Simulation summary

PBE0@PBE predicts that an atomically thin sheet of Ga$_4$TeSe$_2$S (P2/m, #10) (1 layer) (remark: doubtful) has an ionisation energy of 6.4 eV. LAK gives CdHgSTe (P3m1, #156) (remark: doubtful: it includes the strain energy of another functional's geometry) a ΔE$_f$ of -0.3 eV per atom. RPBE predicts that In$_2$GaAlN$_4$ (Pm, #6) has a computed width of the largest electronic gap close to E$_F$ of 0.616 eV and a computed HOMO-LUMO energy gap ΔE$_{HL}$ of 0.616 eV. DFT (LDA) gives an atomically thin sheet of β-indium monoselenide (2 layers) a CBM depth below vacuum of 5.0 eV. As measured, InSe (layered, R3m) has an electron affinity of 4.45 eV (few layers). PET-OMAD-S (machine-learned potential) gives La$_3$ScGe$_3$ (P$\bar{6}$m2, #187) (remark: doubtful: it relaxed to a cell whose proportions differ from the given one's by over 8%) a lowest optical phonon frequency at Γ (imaginary shown as negative) of 65.32 1/cm. DFT-PBEsol gives the (100) surface of InAl2PAs2 (I-4m2) (10.1 Å film) an ionisation energy of 5.2 eV. DFT-r2SCAN gives NbMoN$_2$ (P$\bar{6}$m2, #187) a mean atomic volume of 10 A^3/atom. DFT-PBEsol predicts that the (311) fcc gold surface (11.1 Å film) has a mean nearest-neighbour distance of 2.808 Å, a separation of the film's two opposite outermost atomic planes of 9.531 Å and a min. internuclear distance of 2.773 Å.